First-principles data

perovskite cesium cadmium fluoride by DFT-r2SCAN → electron band mass 0.42 m_0
Ga₂Al₄PAs₅ (P3m1) by PBEsol+D3(BJ) → volume 22.0 Å³ per atom
NiAs-type magnesium telluride, ε_biax = +2% in the (101̄0) plane by SevenNet-l3i5+D3(BJ) (machine-learned potential) → volume 26.0 Å³ per atom [measured: unstrained MgTe (P63mc): volume 32.42 Å³/atom (diffraction)]
SnS2, sheet, +1% biaxial strain in its plane by DFT-PBEsol → VBM depth below vacuum 6.82 eV
TiAsCl (P3m1) by optB88-vdW (remark: doubtful) → electron band mass 1.31 m_0
layered hexagonal scandium nitride, -2% strain applied along the [0001] axis by PET-MAD-S 1.6 (machine-learned potential) → volume 13.2 Å³ per atom [measured: unstrained ScN (Fm-3m): volume 10.94 Å³/atom (diffraction)]
titanium molybdenum nitride (Ti₂MoN₃) (Immm) by DFT-r2SCAN → length of lattice vector a 2.983 Å, b lattice parameter 4.266 Å, unit cell dimension c 9.152 Å, mass per unit volume 6.665 g/cm³, mean nearest-neighbour (NN) spacing 2.102 Å, minimum distance from Ti to its nearest neighbors 2.079 Å
CsLuC₂O₆ (C2/c), uniaxial ε_[100] = +2%, ε⊥ = 0 by r²SCAN+D4 → electron band mass 1.06 m_0
tantalum titanium nitride (TaTi₂N₃) (P6̄m2) by DFT-r2SCAN (remark: doubtful) → volume 10.2 Å³ per atom
Bi6Te5Se (P3m1), -1% uniaxial strain along [1-100] by PBE+D3(BJ) → volume 32.8 Å³ per atom
titanium bismuth iron oxide (TiBiFe₂O₆) (R3) by rSCAN → net spin moment 0.00 μ_B/atom
palladium ruthenium platinum silicide (Pd₃Ru₂PtSi₃) (Amm2) by DFT-PBEsol → length of lattice vector a 3.684 Å, b lattice parameter 10.73 Å, unit cell dimension c 6.344 Å, mass per unit volume 10.61 g/cm³, mean nearest-neighbour (NN) spacing 2.408 Å
gadolinium aluminum germanide (Gd₂AlGe₃) (Pnma) by PBE+U → formation energy per atom -0.63 eV/atom
Fe-Ru compound FeRu (P4/mmm), -1% strain applied along the [100] axis by r²SCAN+rVV10 (remark: doubtful) → volume 11.7 Å³ per atom
ordered Sn₁.₅Ge₁.₅N₄ (Pm) by HSE06@PBE → calculated bandgap 1.74 eV
cubic Ti₃Sb, uniaxial ε_[001] = -2.4%, ε⊥ = 0 by SevenNet-0 (machine-learned potential) → strain-induced change in total energy 5.689 meV atom⁻¹, uniaxial stress (tension positive) -4.309 GPa
β-iron monoboride by DFT-PBE → net spin moment 0.59 μ_B/atom [measured: saturation moment per atom 0.56 μB (FeB type, bulk magnetic measurements)]
Ru-Ni-Al compound RuNiAl₂ (P4/mmm), +0.8% strain applied along the [001] axis by DFT-r2SCAN → volume 12.6 Å³ per atom
gallium selenide (GaSe), two-dimensional crystal by PBEsol+D3 → electron band mass 0.15 m_0
Fe-Co-Pd-Ni compound Fe₃CoPd₄Ni₄ (Pmm2), +1.6% biaxial strain in (001), no Poisson relaxation by DFT-PBEsol → N(E) within ~0.4 eV of EF 0.874 states/eV per atom, spin polarization near the Fermi level -61.19 %, maximum spin magnetic moment on a single atom 3.127 μ_B, strain-induced change in total energy 8.946 meV atom⁻¹, mean in-plane stress (negative in compression) 6.834 GPa
HfMnB (P-62m) by DFT-r2SCAN (remark: doubtful: it includes the strain energy of another functional's geometry) → formation energy per atom -0.51 eV/atom
ordered Zr₀.₂₅Ti₀.₇₅Si (Pm) by DFT-r2SCAN → volume 15.5 Å³ per atom
ordered In₀.₇₅Al₀.₂₅N (P3m1) by GW (G₀W₀@PBEsol) → calculated minimum direct band gap 0.617 eV
SnGeRhVTe₆, two-dimensional crystal, in-plane εxx = εyy = +4.8% by DFT-r2SCAN (remark: doubtful) → electron affinity 4.86 eV
scandium indium hafnium nitride (Sc₂InHf₂N₅) (R3̄m), -2% strain applied along the [112̄0] axis by MACE-MPA-0 (machine-learned potential) → volume 13.4 Å³ per atom
alpha-quartz GeO2 (P3221) by DFT-PBE → volume 14.4 Å³ per atom [measured: volume 13.54 Å³/atom (298 K, diffraction)]
w-boron nitride (P6₃mc), -3% strain applied along the [0001] axis by MACE-MPA-0+D3(BJ) (machine-learned potential) → volume 5.6 Å³ per atom [measured: unstrained BN (F-43m): volume 5.91 Å³/atom (diffraction)]
lithium indium diselenide (LiInSe₂) (P4̄m2) by SevenNet-l3i5 (machine-learned potential) → shear modulus (VRH average) 14.19 GPa, Hill-averaged Young's modulus 36.93 GPa, single-crystal elastic constant C11 59.20 GPa, single-crystal elastic constant C12 13.48 GPa, single-crystal elastic constant C13 23.00 GPa, single-crystal elastic constant C33 42.05 GPa
PbSnBr₂I₂ (Pm), ε_biax = +0.8% in the (001) plane by rev-vdW-DF2 → strain-induced change in total energy 0.392 meV atom⁻¹, mean in-plane stress (negative in compression) 0.222 GPa
rocksalt strontium telluride by HSE06@PBE → calculated minimum direct band gap 3.237 eV [measured: smallest direct gap 3.6 eV (optical spectroscopy)]
GeSi₂O₆ (C222), +1% strain applied along the [010] axis by DFT-PBE → strain-induced change in total energy 0.329 meV atom⁻¹, uniaxial stress (tension positive) 0.863 GPa
ordered Ba₀.₇₅Sr₀.₂₅MnF₄ (Cm) by PBE+U → length of lattice vector a 19.49 Å, b lattice parameter 4.238 Å, unit cell dimension c 11.96 Å, conventional unit-cell parameter β 127.3 degrees